We ran r²SCAN on MgZn3O4 (space group P-4m2) and found that its volume is 11.8 Å³/atom.

We ran r²SCAN on low cristobalite (O2Si) (uniaxial strain ∥ [001]: +3%) and found that its volume is 14.9 Å³/atom. Experimentally, unstrained O2Si (P41212) has a volume of 14.35 Å³/atom (diffraction).

We ran PET-OMAD-S (machine-learned potential) on BaInN (space group P4/nmm) and found that its volume is 23.3 Å³/atom.

We ran HSE06 on orthorhombic AsBi3Ga3In (space group Amm2) ((001)-plane biaxial strain: +0.5%) and found that its volume is 31.3 Å³/atom.